| compound | space group | theory | bulk modulus K [GPa] | lab value |
|---|---|---|---|---|
| trigonal Cd6SeS5 | P31m | Stillinger-Weber (force field) | 60 | - |
| rock-salt tantalum carbide | - | PET-OMat-S (machine-learned potential) | 323 | bulk modulus = 344 GPa (room-temperature experiment of Brown et al. 1966) |